Computed values

We ran DFT-LDA on Li₄Pd₃ in I4/mmm, tetragonal and found that its enthalpy of formation is -0.38 eV per atom.
We ran r2SCAN+rVV10 on Cs₂Ce₂Te₅ in Cmce, orthorhombic and found that its enthalpy of formation is -1.41 eV per atom.
We ran r²SCAN on MgAl10O16 in R3m and found that its enthalpy of formation is -3.28 eV per atom.
We ran r2SCAN+rVV10 on In3SbS6 in P21/m and found that its enthalpy of formation is -0.64 eV per atom.
When Al4CO4 in Cmc21 is calculated with r²SCAN, the enthalpy of formation is -2.51 eV per atom. Measurements on it find a formation enthalpy of -2303 kJ/mol (powder, 298.15 K, vapour pressure measurements).
We ran r²SCAN on CaCd(CO₃)₂ in R3̄, rhombohedral and found that its enthalpy of formation is -1.97 eV per atom.
We ran r2SCAN+U+rVV10 on SrMn₅Br₁₂ in C2/m, monoclinic and found that its enthalpy of formation is -1.43 eV per atom.
When Ti2V(PO4)3 in R3c is calculated with r2SCAN+U, the enthalpy of formation is -2.77 eV per atom.
We ran r2SCAN+U on ScCrSbO₆ in Cc, monoclinic and found that its enthalpy of formation is -2.39 eV per atom.
We ran r²SCAN on Ti₅Mn₇ in P3̄m1, trigonal (spin polarisation off) and found that its enthalpy of formation is 0.02 eV per atom.
When In₃Te₂S₂ in C2/m, monoclinic is calculated with r²SCAN, the enthalpy of formation is -0.51 eV per atom.
We ran HSEsol on LiAlMo2O8 in P-1 and found that its enthalpy of formation is -2.30 eV per atom.
We ran r2SCAN+U on O3-sodium chromite in R3̄m, rhombohedral and found that its enthalpy of formation is -2.27 eV per atom. As measured, it has a formation enthalpy of -876.5 kJ/mol (298 K, Kubaschewski's thermochemical tables).
When BaPd3Sn in Imma is calculated with r²SCAN, the enthalpy of formation is -0.63 eV per atom.
When Pd₂AsTe in P2₁/c, monoclinic is calculated with r²SCAN, the enthalpy of formation is -0.34 eV per atom.
We ran DFT-LDA on Y₄SnTe₃ in Cmmm, orthorhombic and found that its enthalpy of formation is -1.33 eV per atom.
We ran r²SCAN on ordered CuIn₀.₅Al₀.₅Se₁.₅S₀.₅ in P1, triclinic and found that its enthalpy of formation is -0.69 eV per atom.
When CuSiON in Pmc2₁, orthorhombic is calculated with HSE, the enthalpy of formation is -1.37 eV per atom.
We ran r²SCAN on SrRh₆Si₄ in P6̄m2, hexagonal and found that its enthalpy of formation is -0.92 eV per atom.
We ran r²SCAN on V₆NiGe in Pm3̄, cubic and found that its enthalpy of formation is -0.24 eV per atom.
When Y₅Zn₂Sb in I4/mcm, tetragonal is calculated with r²SCAN, the enthalpy of formation is -0.58 eV per atom.
When K3LaTe2O9 in P63/mmc is calculated with r²SCAN, the enthalpy of formation is -1.94 eV per atom.
When Bi₂MnScO₆ in P1̄, triclinic is calculated with r²SCAN, the enthalpy of formation is -2.08 eV per atom.
When Ca₃CdTe₄ in P4̄3m, cubic is calculated with r2SCAN+rVV10, the enthalpy of formation is -1.30 eV per atom.